Computed values

Within PBE, monoclinic GaInO3 (Cm, No. 8) is found to have a density ρ of 6.092 g/cm3, a mean nearest-neighbour (NN) spacing of 1.963 Å, a length of lattice vector a of 12.89 Å, a length of lattice vector b of 3.272 Å, a c lattice constant of 6.133 Å and a β (conventional cell) of 101.3 degrees.
Within r2SCAN, hexagonal GaI3O9 (P6_3, No. 173) is found to have a density ρ of 5.154 g/cm3, a mean nearest-neighbour (NN) spacing of 1.827 Å, a length of lattice vector a of 9.126 Å, a c lattice constant of 5.311 Å and a Ga–neighbour distance averaged over the 6 closest atoms of 1.974 Å. In experiments on it, a = 9.092, c = 5.286 Å (290 K, diffraction).
tetragonal K2MgCrF6 (I4/mmm, No. 139) was studied in PBE, where its density ρ equals 3.088 g/cm3, its mean nearest-neighbour (NN) spacing equals 2.157 Å, its length of lattice vector a equals 5.680 Å, its c lattice constant equals 8.950 Å, its Cr–neighbour distance averaged over the 4 closest atoms equals 1.986 Å and its Mg–neighbour distance averaged over the 4 closest atoms equals 2.005 Å.
Within PBE, rhombohedral MgZnHf2O6 (R3, No. 146) is found to have a density ρ of 7.691 g/cm3, a mean nearest-neighbour (NN) spacing of 2.035 Å, a length of lattice vector a of 5.310 Å, a c lattice constant of 14.39 Å, a Zn–neighbour distance averaged over the 3 closest atoms of 2.025 Å and a Mg–neighbour distance averaged over the 3 closest atoms of 2.048 Å.
orthorhombic Sn2Ge2HfSi3O16 (Pmm2, No. 25) was studied in PBEsol, where its density ρ equals 6.296 g/cm3, its mean nearest-neighbour (NN) spacing equals 1.839 Å, its length of lattice vector a equals 6.308 Å, its length of lattice vector b equals 6.395 Å, its c lattice constant equals 5.893 Å and its Si–neighbour distance averaged over the 6 closest atoms equals 1.839 Å.
CuAu-ordered Al0.5Ga0.5N was studied in PBEsol, where its density ρ equals 4.741 g/cm3, its mean nearest-neighbour (NN) spacing equals 1.909 Å, its Ga–neighbour distance averaged over the 4 closest atoms equals 1.948 Å and its Al–neighbour distance averaged over the 4 closest atoms equals 1.895 Å.
cubic TiVCo6N2 (Fm-3m, No. 225) was studied in PBEsol, where its density ρ equals 7.790 g/cm3, its mean nearest-neighbour (NN) spacing equals 2.010 Å, its length of lattice vector a equals 7.427 Å, its V–neighbour distance averaged over the 12 closest atoms equals 2.626 Å and its Ti–neighbour distance averaged over the 12 closest atoms equals 2.626 Å.
rhombohedral SrCaScRuO6 (R3, No. 146) was studied in PBE, where its density ρ equals 4.845 g/cm3, its mean nearest-neighbour (NN) spacing equals 2.074 Å, its Sr–neighbour distance averaged over the 12 closest atoms equals 2.838 Å and its Ca–neighbour distance averaged over the 12 closest atoms equals 2.831 Å.
orthorhombic YScAl2N4 (Pmmm, No. 47) was studied in LDA, where its density ρ equals 4.736 g/cm3, its mean nearest-neighbour (NN) spacing equals 2.161 Å, its length of lattice vector a equals 3.101 Å, its length of lattice vector b equals 4.424 Å, its c lattice constant equals 6.233 Å and its Sc–neighbour distance averaged over the 6 closest atoms equals 2.159 Å.
Within PBE, In (I4/mmm) is found to have a density ρ of 7.038 g/cm3 and a mean nearest-neighbour (NN) spacing of 3.344 Å. Measurements on In (I4/mmm) find a density of 7.3 g/cm³ (face-centred tetragonal, 293 K).
orthorhombic sodium sulfate (Na2SO4) (Cmcm, No. 63) was studied in PBEsol, where its density ρ equals 2.702 g/cm3, its mean nearest-neighbour (NN) spacing equals 1.727 Å, its length of lattice vector a equals 5.619 Å, its length of lattice vector b equals 8.941 Å, its c lattice constant equals 6.951 Å and its S–neighbour distance averaged over the 4 closest atoms equals 1.488 Å. In the lab, it shows a density of 2.696 g/cm³ (III (orthorhombic)) and a = 5.627, b = 8.966, c = 6.974 Å (diffraction, on the paper's own axes).
Within PBE+D3(BJ), BiSb3SeSTe4 (Cm) is found to have a density ρ of 6.686 g/cm3, a mean nearest-neighbour (NN) spacing of 2.958 Å, a length of lattice vector a of 19.66 Å, a length of lattice vector b of 4.190 Å, a c lattice constant of 7.263 Å and a β (conventional cell) of 96.96 degrees.
triclinic SbI3ClF7 (P1, No. 1) was studied in PBE+D3(BJ) (remark: doubtful), where its density ρ equals 3.809 g/cm3, its length of lattice vector b equals 6.347 Å and its c lattice constant equals 7.466 Å.
Within r2SCAN, HfZrTi2O8 (I-4) is found to have a density ρ of 6.409 g/cm3, a mean nearest-neighbour (NN) spacing of 1.898 Å, a length of lattice vector a of 4.951 Å, a c lattice constant of 10.43 Å, a Zr–neighbour distance averaged over the 4 closest atoms of 2.143 Å and a Ti–neighbour distance averaged over the 4 closest atoms of 1.851 Å.
Within PBEsol, ScNi2Al3 (P-3m1) is found to have a density ρ of 4.721 g/cm3, a mean nearest-neighbour (NN) spacing of 2.532 Å, a length of lattice vector a of 4.168 Å, a c lattice constant of 5.689 Å, a Sc–neighbour distance averaged over the 8 closest atoms of 2.848 Å and a Ni–neighbour distance averaged over the 8 closest atoms of 2.606 Å.
Within r2SCAN, Y2Sc2HfZrO10 (Cm) is found to have a density ρ of 4.987 g/cm3, a mean nearest-neighbour (NN) spacing of 2.083 Å, a length of lattice vector a of 10.85 Å, a length of lattice vector b of 4.024 Å, a c lattice constant of 10.64 Å and a β (conventional cell) of 90.06 degrees.
Within PBEsol, cubic CsBa (Pm-3m, No. 221) is found to have a density ρ of 2.960 g/cm3, a mean nearest-neighbour (NN) spacing of 4.618 Å, a Ba–neighbour distance averaged over the 8 closest atoms of 4.618 Å and a Cs–neighbour distance averaged over the 8 closest atoms of 4.618 Å.
Sc3InO6 (Pc) was studied in r2SCAN, where its density ρ equals 4.927 g/cm3, its mean nearest-neighbour (NN) spacing equals 2.085 Å, its length of lattice vector a equals 5.389 Å, its length of lattice vector b equals 5.527 Å, its c lattice constant equals 9.488 Å and its β (conventional cell) equals 124.5 degrees.
orthorhombic La2YNbO7 (Ama2, No. 40) was studied in PBEsol, where its density ρ equals 6.183 g/cm3, its mean nearest-neighbour (NN) spacing equals 2.109 Å, its length of lattice vector a equals 7.668 Å, its length of lattice vector b equals 7.431 Å, its c lattice constant equals 10.78 Å and its La–neighbour distance averaged over the 4 closest atoms equals 2.400 Å.
Within PBE, tetragonal Na2Li4CdCl8 (I4/mmm, No. 139) is found to have a density ρ of 2.473 g/cm3, a mean nearest-neighbour (NN) spacing of 2.673 Å, a length of lattice vector a of 7.643 Å, a c lattice constant of 10.80 Å, a Na–neighbour distance averaged over the 6 closest atoms of 2.702 Å and a Li–neighbour distance averaged over the 6 closest atoms of 2.702 Å.
Within PBEsol, Fe4MnPdPt2Ni8 (Fmm2) is found to have a density ρ of 11.01 g/cm3, a mean nearest-neighbour (NN) spacing of 2.487 Å, a length of lattice vector a of 7.214 Å, a length of lattice vector b of 7.227 Å, a c lattice constant of 14.41 Å and a Pd–neighbour distance averaged over the 12 closest atoms of 2.586 Å.
Within PBE, Co3IrC (Pm-3m) is found to have a density ρ of 11.71 g/cm3, a mean nearest-neighbour (NN) spacing of 2.047 Å, a length of lattice vector a of 3.780 Å, a Co–neighbour distance averaged over the 2 closest atoms of 1.890 Å and an Ir–neighbour distance averaged over the 2 closest atoms of 2.673 Å.
cubic Ag6AsPO8 (P23, No. 195) was studied in PBEsol, where its density ρ equals 6.662 g/cm3, its mean nearest-neighbour (NN) spacing equals 1.893 Å and its length of lattice vector a equals 6.033 Å.
In4AlGaSe3S3 (Cm) was studied in PBE+D3(BJ), where its density ρ equals 5.203 g/cm3, its mean nearest-neighbour (NN) spacing equals 2.544 Å, its length of lattice vector a equals 11.28 Å, its length of lattice vector b equals 3.903 Å, its c lattice constant equals 13.77 Å and its β (conventional cell) equals 110.6 degrees.